DFT results

With r²SCAN, we obtain for the Br3 In1 Mg1(010) surface (#62) (7.8 Å film) an ionization energy of 6.4 eV.
With HSEsol, we obtain for the Al3 Cu2 Sr4(110) surface (#12) (11.7 Å film) a calculated band gap of 0.0 eV.
Calculations on the Ag2 In1 O4 Sc1(101̄0) surface (#164) (5.6 Å film) with r²SCAN yield an ionization energy of 5.6 eV.
Calculations on Ga substituting for Al (6-fold site) in Pt2Al3 (P-3m1) (1 in 27) with BLYP yield a density of states within about 0.4 eV of the Fermi level of 0.190 states/eV per atom.
With r²SCAN, we obtain for V_{S}⁰ (site 5 of 6) in Cd1 S6 Zn5 (#8) (24-atom cell) a mean outward shift of the defect site's first shell of neighbours of -0.167 Å and a largest shift of a host atom of 0.988 Å.
With MS-B86bl, we obtain for Pb_{Al} in Al1 C1 Ti3 (#221) (1 in 8) a density of states within about 0.4 eV of the Fermi level of 0.689 states/eV per atom.
Calculations on Ge_{In} in ordered LiIn₀.₅Al₀.₅Se₂ (#121) (1 in 4) with r2SCAN+rVV10 (remark: doubtful) yield a net spin moment of the cell of 0.095 μB and a largest spin moment on one atom of 0.019 μB.
Calculations on a sheet of Al2 Te5 (#12) (3 layers) with r2SCAN+D4 yield an electron affinity of 3.7 eV.
With PET-OMat-S (machine-learned potential), we obtain for Cu2 Mg1 Sc1 (#225) a longitudinal speed of sound in a polycrystal of 4.957 km/s, a transverse speed of sound in a polycrystal of 2.573 km/s and an elastic Debye temperature of 338.2 K.
Calculations on V_{La}⁰ (site 4 of 5) in Ag1 Al3 La12 (#123) (32-atom cell) with r2SCAN+rVV10+SOC yield a density of states within about 0.4 eV of the Fermi level of 1.154 states/eV per atom.
Experiment gives GdScO3 (Pnma) a longitudinal speed of sound of 6.567 km/s and a transverse speed of sound of 3.55 km/s (averaged as for a polycrystal, from the elastic constants). With SevenNet-l3i5+D3(BJ) (machine-learned potential), we obtain for GdScO3 (Pnma) a shear modulus (Hill average) of 75.36 GPa, a Young's modulus (Hill average) of 196.1 GPa, a Poisson's ratio (Hill average) of 0.301, a longitudinal speed of sound in a polycrystal of 6.314 km/s, a transverse speed of sound in a polycrystal of 3.369 km/s and an elastic Debye temperature of 482.6 K.
With r²SCAN, we obtain for ordered Al₀.₂₅Ga₁.₇₅GeO₅ (#3) a mean distance from Ga to its 5 nearest neighbours of 1.947 Å and a mean distance from Al to its 5 nearest neighbours of 1.918 Å.